## MnSn6 in Cmcm, at 1 gigapascals
DFT (r2SCAN) results
cell length a: 8.973 Å
lattice parameter b: 6.722 Å
unit cell dimension c: 11.62 Å
density ρ: 7.272 g/cm^3
average nearest-neighbour interatomic distance: 2.897 Å
shortest Mn–neighbor distance in the first coordination shell: 2.812 Å

## YRu4Si6 in I-42m
DFT (r2SCAN) results
cell length a: 6.325 Å
unit cell dimension c: 8.839 Å
density ρ: 6.215 g/cm^3
average nearest-neighbour interatomic distance: 2.395 Å
shortest Y–neighbor distance in the first coordination shell: 3.031 Å
d_max from Y to its first coordination shell: 3.324 Å

## Ba3W2O9 in R-3m, at 3 gigapascals
hybrid DFT (HSE06) results
cell length a: 5.691 Å
unit cell dimension c: 20.69 Å
density ρ: 7.928 g/cm^3
average nearest-neighbour interatomic distance: 2.077 Å
shortest Ba–neighbor distance in the first coordination shell: 2.763 Å
d_max from Ba to its first coordination shell: 3.005 Å

## As5P, sheet
DFT (PBEsol) results
cell length a: 3.646 Å
lattice parameter b: 13.12 Å
average nearest-neighbour interatomic distance: 2.415 Å
vertical height h between the lowest and highest atoms: 2.602 Å
shortest As–neighbor distance in the first coordination shell: 2.337 Å
d_max from As to its first coordination shell: 2.496 Å

## BiAlF6 in R-3
DFT (r2SCAN) results
cell length a: 5.161 Å
unit cell dimension c: 14.21 Å
density ρ: 5.316 g/cm^3
average nearest-neighbour interatomic distance: 1.867 Å

## C2H7N3O2 in P-1, +2.4% (010) biaxial strain
HSE06+D3 results
cell length a: 4.367 Å
lattice parameter b: 6.142 Å
unit cell dimension c: 8.695 Å
density ρ: 1.563 g/cm^3
average nearest-neighbour interatomic distance: 1.125 Å
shortest C–neighbor distance in the first coordination shell: 1.088 Å
expt.: C2H7N3O2 (P-1): a = 4.345, b = 6.295, c = 8.543 Å (single crystal, 293 K, single-crystal X-ray diffraction, on the paper's own axes)

## Ti3Co2Ga3 in P-62m
DFT (r2SCAN) results
cell length a: 6.644 Å
unit cell dimension c: 2.968 Å
density ρ: 6.887 g/cm^3
average nearest-neighbour interatomic distance: 2.529 Å

## Mo3Rh4Co in Cmm2
DFT (r2SCAN) results
cell length a: 5.388 Å
lattice parameter b: 7.563 Å
unit cell dimension c: 5.503 Å
density ρ: 11.23 g/cm^3
average nearest-neighbour interatomic distance: 2.626 Å

## Ag2CuAl5 in Cmmm, -2.25% (010) biaxial strain
DFT (r2SCAN) results
cell length a: 5.437 Å
lattice parameter b: 16.09 Å
unit cell dimension c: 2.771 Å
density ρ: 5.672 g/cm^3
average nearest-neighbour interatomic distance: 2.697 Å
shortest Al–neighbor distance in the first coordination shell: 2.679 Å

## BaIr2Ga5 in Immm
DFT (r2SCAN) results
cell length a: 4.221 Å
lattice parameter b: 7.174 Å
unit cell dimension c: 10.86 Å
density ρ: 8.792 g/cm^3
average nearest-neighbour interatomic distance: 2.575 Å
shortest Ba–neighbor distance in the first coordination shell: 3.579 Å

## Ge3SnSe2Te2 in P4mm, -1.6% uniaxial strain parallel to [110]
hybrid DFT (HSE06) results
cell length a: 4.142 Å
unit cell dimension c: 12.05 Å
density ρ: 6.022 g/cm^3
average nearest-neighbour interatomic distance: 2.707 Å
shortest Sn–neighbor distance in the first coordination shell: 2.918 Å
d_max from Sn to its first coordination shell: 3.147 Å

## NiRuF6 in P312, -2% uniaxial strain parallel to [1-100]
DFT (r2SCAN) results
cell length a: 4.750 Å
unit cell dimension c: 4.639 Å
density ρ: 4.955 g/cm^3
average nearest-neighbour interatomic distance: 1.940 Å
shortest Ru–neighbor distance in the first coordination shell: 1.933 Å
d_max from Ru to its first coordination shell: 1.935 Å

## Cr2Ru in Fd-3m
DFT (r2SCAN) results
cell length a: 6.606 Å
density ρ: 9.447 g/cm^3
average nearest-neighbour interatomic distance: 2.470 Å

## CuInTe2 in I-42d
DFT (r2SCAN) results
cell length a: 6.233 Å
unit cell dimension c: 12.49 Å
density ρ: 5.937 g/cm^3
average nearest-neighbour interatomic distance: 2.645 Å
expt.: a = 6.179, c = 12.36 Å, density = 6.1 g/cm³ (chalcopyrite)

## CdTiO3 in I4/mcm
DFT (r2SCAN) results
cell length a: 5.386 Å
unit cell dimension c: 7.679 Å
density ρ: 6.211 g/cm^3
average nearest-neighbour interatomic distance: 2.031 Å
expt.: CdTiO3 (orthorhombic, Pnma): density = 6.5 g/cm³ (298 K)

## TiOsFeAl in F-43m
DFT (PBEsol) results
cell length a: 5.939 Å
density ρ: 10.18 g/cm^3
average nearest-neighbour interatomic distance: 2.572 Å
shortest Os–neighbor distance in the first coordination shell: 2.572 Å
d_max from Os to its first coordination shell: 2.572 Å

## CrBrI2 in Ama2
r²SCAN+rVV10 results
remark: not the ground state
cell length a: 6.478 Å
lattice parameter b: 6.928 Å
unit cell dimension c: 11.84 Å
density ρ: 4.823 g/cm^3
average nearest-neighbour interatomic distance: 2.625 Å
shortest Cr–X distance (X any atom): 2.531 Å

## HgZn4S2Se3 in R3m, -0.8% biaxial strain in the (10-10) plane
hybrid DFT (HSE06) results
cell length a: 4.032 Å
unit cell dimension c: 48.96 Å
density ρ: 5.556 g/cm^3
average nearest-neighbour interatomic distance: 2.411 Å
shortest Zn–neighbor distance in the first coordination shell: 2.331 Å
d_max from Zn to its first coordination shell: 2.466 Å

## Ga4B3As7 in R3m
DFT (r2SCAN) results
cell length a: 3.746 Å
unit cell dimension c: 65.08 Å
density ρ: 5.266 g/cm^3
average nearest-neighbour interatomic distance: 2.214 Å

## PtNi3Al4 in Im-3m
DFT (r2SCAN) results
cell length a: 5.851 Å
density ρ: 7.945 g/cm^3
average nearest-neighbour interatomic distance: 2.533 Å

## TiNi2Si3 in R3m
DFT (r2SCAN) results
cell length a: 3.834 Å
unit cell dimension c: 19.27 Å
density ρ: 5.067 g/cm^3
average nearest-neighbour interatomic distance: 2.342 Å
shortest Si–neighbor distance in the first coordination shell: 2.315 Å
d_max from Si to its first coordination shell: 2.751 Å

## MgHf2Pt4Zn in R-3m, +1.2% uniaxial strain along [0001]
DFT (r2SCAN) results
cell length a: 4.532 Å
unit cell dimension c: 22.53 Å
density ρ: 15.26 g/cm^3
average nearest-neighbour interatomic distance: 2.772 Å
shortest Mg–neighbor distance in the first coordination shell: 2.771 Å
d_max from Mg to its first coordination shell: 2.824 Å

## W2MnTe4Se2 in P3m1
r²SCAN+rVV10 results
remark: not the ground state
cell length a: 3.532 Å
unit cell dimension c: 20.78 Å
density ρ: 8.072 g/cm^3
average nearest-neighbour interatomic distance: 2.655 Å

## ScBiO4 in Cmmm, at 6 GPa
hybrid DFT (HSE06) results
cell length a: 6.634 Å
lattice parameter b: 6.871 Å
unit cell dimension c: 3.243 Å
density ρ: 7.142 g/cm^3
average nearest-neighbour interatomic distance: 2.056 Å
shortest O–neighbor distance in the first coordination shell: 2.021 Å

## In4Te3 in Pnnm, -1.5% (100) biaxial strain
DFT (r2SCAN) results
cell length a: 13.08 Å
lattice parameter b: 15.76 Å
unit cell dimension c: 4.404 Å
density ρ: 6.159 g/cm^3
average nearest-neighbour interatomic distance: 2.883 Å
shortest In–neighbor distance in the first coordination shell: 2.789 Å
expt.: In4Te3 (Pnnm): a = 12.749 Å (single crystal, single-crystal X-ray diffraction, on the paper's own axes)

## Ta5VRhSb in Pmm2
DFT (r2SCAN) results
cell length a: 5.157 Å
lattice parameter b: 5.215 Å
unit cell dimension c: 5.132 Å
density ρ: 14.20 g/cm^3
average nearest-neighbour interatomic distance: 2.613 Å

## Mn2B in I4/mcm, +1.5% (001) biaxial strain
DFT (r2SCAN) results
cell length a: 5.097 Å
unit cell dimension c: 4.024 Å
density ρ: 7.668 g/cm^3
average nearest-neighbour interatomic distance: 2.117 Å
shortest Mn–neighbor distance in the first coordination shell: 2.169 Å
d_max from Mn to its first coordination shell: 2.718 Å
expt.: unstrained Mn2B (CuAl2 type, I4/mcm): density = 7.2 g/cm³ (directly measured, not X-ray, direct density measurement); unstrained Mn2B (tetragonal, I4/mcm): a = 5.149, c = 4.209 Å

## trirutile-type MgTa2O6
hybrid DFT (HSE06) results
cell length a: 4.723 Å
unit cell dimension c: 9.185 Å
density ρ: 7.816 g/cm^3
average nearest-neighbour interatomic distance: 1.987 Å
shortest O–neighbor distance in the first coordination shell: 1.969 Å
d_max from O to its first coordination shell: 2.109 Å
expt.: a = 4.713, c = 9.187 Å (trirutile)

## AlTaN2O in P4mm, at 10 gigapascals
hybrid DFT (HSE06) results
cell length a: 3.790 Å
unit cell dimension c: 4.423 Å
density ρ: 6.585 g/cm^3
average nearest-neighbour interatomic distance: 1.870 Å
⟨d⟩ from the Al site to its 4 NNs: 1.937 Å

## I-Cu2WS4
rev-vdW-DF2 results
cell length a: 5.417 Å
unit cell dimension c: 10.09 Å
density ρ: 4.923 g/cm^3
average nearest-neighbour interatomic distance: 2.267 Å
expt.: a = 5.444, c = 10.069 Å (powder XRD)

## CuInSeS in Cc
DFT (r2SCAN) results
cell length a: 8.007 Å
lattice parameter b: 8.009 Å
unit cell dimension c: 6.958 Å
density ρ: 5.265 g/cm^3
average nearest-neighbour interatomic distance: 2.380 Å

## BaSrS2O8 in P-3m1
DFT (r2SCAN) results
cell length a: 5.406 Å
unit cell dimension c: 8.014 Å
density ρ: 3.414 g/cm^3
average nearest-neighbour interatomic distance: 1.671 Å